First-principles data

Na6MnO4 [P63mc, #186] / hybrid DFT (HSE06) / net spin moment 0.45 μ_B/atom
HfTiN [Pmn21, #31], uniaxially strained by +2.4% along [010] / DFT-PBE / theoretical E_gap 0.00 eV
GaSc5N6 [P-3m1, #164] / MACE-MPA-0 (machine-learned potential) (remark: without LO-TO splitting) / highest optical phonon frequency at Γ 637 cm-1
TaNb4N5 [C2/m, #12] / optB88-vdW / atomic volume 11.0 Å³/atom
Mg6S4TeSe [P3, #143], -1.2% isotropic strain within the (0001) plane / DFT-PBEsol / length of lattice vector a 7.092 Å / lattice parameter c 6.710 Å / crystal density 2.731 g/cm³ / avg. NN distance rNN 2.469 Å / minimum first-shell distance around Te 2.726 Å / distance from tellurium to the furthest atom in its first coordination sphere 2.797 Å
In4Se3 [Pnnm, #58], +3.6% isotropic strain within the (001) plane / HSE03 / theoretical E_gap 0.44 eV [observed: unstrained In4Se3 (Pnnm): band gap = 0.62 eV (optical measurement)]
Bi2O3 [R-3c, #167] / DFT (r2SCAN) / me* 0.71 m0
TiTa4VC4 [C2/m], -1% biaxial strain in the (001) plane / DFT-PBE / DOS within ~0.2 eV of EF 0.251 states/eV per atom
Cd2SeTe [R3m] / PET-MAD-S 1.6+D3(BJ) (machine-learned potential) / atomic volume 31.4 Å³/atom
YGa2 [P6/mmm] / DFT-PBEsol (remark: doubtful) / elastic stiffness constant C33 97.97 GPa
rutile GeO2 [P42/mnm, #136], under 3 GPa / GW (G0W0 from PBE) / theoretical min. direct gap 3.841 eV [observed: GeO2 (rutile, P42/mnm) at ambient pressure: band gap = 4.68 eV (10 K, optical absorption)]
ZrSi4C3Ge2 [P3m1, #156] / DFT (LDA) (remark: doubtful: it includes the strain energy of another functional's geometry) / formation energy 0.05 eV atom⁻¹